DFT results

With GGA-PBEsol, we obtain for Mn2AlGa (space group P4/mmm) a calculated density of 6.731 g/cm^3, an average nearest-neighbor distance of 2.591 angstrom, a lattice parameter a of 3.807 angstrom, a c-axis length of 3.516 angstrom and a mean Ga–neighbor distance (12 nearest neighbors) of 2.625 angstrom.
Calculations on Cu6SiGe (space group Pmm2) (superlattice, 1/1 stacking) with PET-MAD-S 1.6 (machine-learned potential) yield a Hill-averaged shear modulus GH of 55.43 GPa, a VRH Young's modulus of 146.0 GPa, a frequency of the highest optical mode at Γ in the computed cell of 284.2 cm-1, a ν_VRH of 0.317, a longitudinal sound speed in the polycrystalline material of 4.970 km/s and a shear sound speed (polycrystalline) of 2.573 km/s.
Calculations on TaWRu4In2 (space group R-3m) (superlattice, 1/1 stacking) with r²SCAN yield a calculated density of 13.23 g/cm^3, an average nearest-neighbor distance of 2.719 angstrom, a lattice parameter a of 4.456 angstrom, a c-axis length of 21.87 angstrom, a mean Ta–neighbor distance (8 nearest neighbors) of 2.740 angstrom and a mean W–neighbor distance (8 nearest neighbors) of 2.720 angstrom.
Calculations on Sc2VPO8 (space group I-4m2) (1 + 1 superlattice) with r²SCAN yield a calculated energy band gap of 3.2 eV. In the lab, ScV0.5P0.5O4 (alloy, I41/amd) shows a band gap of 3.46 eV (295 K, diffuse reflectance).
Calculations on 2H-SiC with HSE yield a calculated energy band gap of 3.2 eV. As measured, SiC (P63mc) has a band gap of 3.2 eV (2H).
Calculations on CuAgO3 (space group C2) (superlattice, 1/1 stacking) with MACE-MPA-0+D3(BJ) (machine-learned potential) yield an atomic volume of 12 Å³ per atom.
With WC, we obtain for NbNi2 (space group Immm) an atomic volume of 13 Å³ per atom.
With r²SCAN, we obtain for La2MnRh2 (space group Immm) an atomic volume of 22 Å³ per atom.
With r²SCAN+rVV10, we obtain for Cs2BiSbS4 (space group R3m) (2 + 2 superlattice) (remark: doubtful: it includes the strain energy of another functional's geometry) an E_form of -0.9 eV per atom.
With MACE-MPA-0 (machine-learned potential), we obtain for IrPtSi2 (space group P2_1/c) (superlattice, 2/2 stacking) an E_form of -0.7 eV per atom.
With WC, we obtain for Ba2CuAgSb2 (space group P-6m2) (superlattice, 1/1 stacking) an atomic volume of 29 Å³ per atom.
With PBEsol+DMFT, we obtain for Zr2Mn2GaGeC2 (space group P3m1) (superlattice, 2/2 stacking) a largest screened d-shell local moment in the paramagnetic phase of 1.068 μ_B, a largest unscreened (instantaneous) d-shell local moment of 2.180 μ_B and a QP mass enhancement of 2.015.
With r²SCAN, we obtain for CaAuBi (space group P63mc) a DOS near EF (about ±0.4 eV) of 0.189 states/eV per atom.
With HSE, we obtain for BaEuZn4Si3Ge (space group Amm2) (superlattice, 1/1 stacking) an E_form of -0.4 eV per atom.
Calculations on Ti4ZnGaN2 (space group P-3m1) (superlattice, 2/2 stacking) with PET-OMAD-S (machine-learned potential) yield a compression modulus of 143 GPa.
Calculations on Ge2STe (space group Pm) with rev-vdW-DF2 yield an atomic volume of 26 Å³ per atom.